CdZnSSe (R3m, No. 160) by DFT (PBEsol) -> calculated maximum bandgap in the neighbourhood of the Fermi energy 0.485 eV, calculated E_gap (HOMO-LUMO) 0.485 eV; vs experimental value: Cd0.5Zn0.5S0.5Se0.5 (wurtzite, P63mc): band gap 2.45 eV (film, 300 K, optical transmission)
CdZnGeO4 (Cm, No. 8), neutral oxygen vacancy (V_O) (site 2 of 8), 28-atom host supercell by DD-PBE0 -> calculated maximum bandgap in the neighbourhood of the Fermi energy 3.020 eV, calculated E_gap (HOMO-LUMO) 3.020 eV
ZnMn2SnO6 (R3, No. 146), neutral manganese vacancy (V_Mn) (site 1 of 2), 40-atom host supercell by HSE06 hybrid DFT (remark: doubtful) -> calculated maximum bandgap in the neighbourhood of the Fermi energy 0.426 eV
stannite-type Cu2HgSiTe4, chlorine on the tellurium site (Cl_Te), substituted fraction x = 1/16 by HSE06 hybrid DFT -> calculated maximum bandgap in the neighbourhood of the Fermi energy 0.461 eV, calculated E_gap (HOMO-LUMO) 0.461 eV, total magnetic moment per cell 1 μB, maximum local spin moment 0.213 μB
Hg3Zn5S3Se5 (P3m1, No. 156), neutral selenium-on-zinc antisite (Se_Zn) (site 4 of 5), 48-atom host supercell by HSE06 hybrid DFT -> calculated maximum bandgap in the neighbourhood of the Fermi energy 1.062 eV, calculated E_gap (HOMO-LUMO) 1.062 eV
Cd3HgS2Se2 (R3m, No. 160), lithium on the mercury site (Li_Hg), substituted fraction x = 1/4 by DFT (PBEsol) -> calculated maximum bandgap in the neighbourhood of the Fermi energy 0.584 eV, calculated E_gap (HOMO-LUMO) 0.000 eV
β-Ga2Se3 (Cc), Cr substituting for Ga (site 2 of 2), 1 in 12 by r2SCAN meta-GGA (remark: doubtful) -> calculated maximum bandgap in the neighbourhood of the Fermi energy 0.750 eV; vs experimental value: undoped Ga2Se3 (β, Cc): band gap 1.98 eV (300 K, indirect, optical absorption)
MgBeZn2O4 (I-42m, No. 121), neutral beryllium-on-magnesium antisite (Be_Mg), 40-atom host supercell by DD-r2SCANH -> calculated maximum bandgap in the neighbourhood of the Fermi energy 5.107 eV, calculated E_gap (HOMO-LUMO) 5.107 eV